Bi2Sn4P in #166 was studied in vdW-DF-cx, where its average volume per atom equals 28.8 Å³/atom.
Within r²SCAN+rVV10, AlInSrTe4 in #125 is found to have an average volume per atom of 34.8 Å³/atom.
TlAuTi in #216 was studied in DFT-HSE06, where its average volume per atom equals 21.2 Å³/atom.
Tl2Ca2S2BrCl in #6 was studied in rev-vdW-DF2, where its average volume per atom equals 28.5 Å³/atom.
zinc blende GaN in #216 was studied in DFT-PBEsol, where its average volume per atom equals 11.4 Å³/atom. Experimentally, GaN (P63mc) has a volume of 11.52 Å³/atom (diffraction).
Al3Ni2IrY3 in #189 was studied in DFT-PBEsol, where its average volume per atom equals 18.2 Å³/atom.
Within DFT-PBEsol, CdAl3Pd12 in #229 is found to have an average volume per atom of 14.6 Å³/atom.
Within SevenNet-l3i5 (machine-learned potential), BaAsF in #63 is found to have an average volume per atom of 24.1 Å³/atom.
Within SevenNet-l3i5 (machine-learned potential), Na5Cl4Br in #12 is found to have an average volume per atom of 23.9 Å³/atom.
Ga2Se3 in #12 was studied in rVV10, where its average volume per atom equals 25.9 Å³/atom. Experiment gives Ga2Se3 (Cc) a volume of 24.56 Å³/atom (diffraction).
Sn2Ti2NbS10 in #12 was studied in rVV10, where its average volume per atom equals 21.7 Å³/atom.
Within DFT-r2SCAN, Cu3SrBa2As3 in #155 is found to have an average volume per atom of 24.2 Å³/atom.
Within DFT-r2SCAN, GaCdZn in #129 is found to have an average volume per atom of 18.7 Å³/atom.
LiBC in #194 was studied in DFT-r2SCAN, where its average volume per atom equals 7.6 Å³/atom.
Ti4Ni3PtGe4 in P-43m was studied in DFT-r2SCAN, where its average volume per atom equals 15.5 Å³/atom.
Within DFT-PBEsol, Zr3O2 in #167 is found to have an average volume per atom of 14.0 Å³/atom.